DFT results

formula & space group & system & measured & functional & remark & result \\
\hline
ordered Cs$_{0.5}$Rb$_{0.5}$O & Imm2 & - & - & DFT (r2SCAN) & - & volume per atom 24 Å^3/atom \\
InScO$_{3}$ & Pmn2$_{1}$ & - & - & DFT (r2SCAN) & - & E$_{f}$ -2.7 eV per atom \\
AlPdLa & P$\bar{6}$m2 & - & - & MACE-MPA-0 (machine-learned potential) & - & elastic stiffness c44 30.93 GPa; Poisson's ratio (Hill) 0.387 \\
Lu$_{2}$CN$_{2}$O$_{2}$ & P6$_{3}$/mmc & - & - & DFT-PBEsol & - & polarization-averaged long-wavelength refractive index 2.061; birefringence n$_{∥}$ − n$_{⊥}$ relative to the optic axis 0.336 \\
ordered Mg$_{0.25}$Hg$_{0.75}$O & Cmmm & - & - & PET-OMat-S (machine-learned potential) & - & lowest q = 0 optical phonon frequency ν$_{opt}$ (minus sign if imaginary) -211.7 cm⁻¹ \\
Pd2CdCu3 & P4/mmm & - & - & BEEF-vdW & - & volume per atom 15 Å^3/atom \\
SrCO$_{3}$ (strontium carbonate) & Imm2 & - & SrCO3 (Pnma): highest zone-centre phonon = 1546 cm⁻¹ (298 K, Raman spectroscopy) & MACE-MPA-0 (machine-learned potential) & without LO-TO splitting & top zone-centre optical mode 1395 cm⁻¹ \\
ordered Cs$_{0.25}$K$_{0.75}$Cl & Cmmm & (010) in-plane biaxial strain of +1.5% & - & r²SCAN+D4 & - & E(ε) − E(0) 2.110 meV atom⁻¹; average in-plane stress (σ$_{xx}$ + σ$_{yy}$)/2 (tensile > 0) 0.636 GPa \\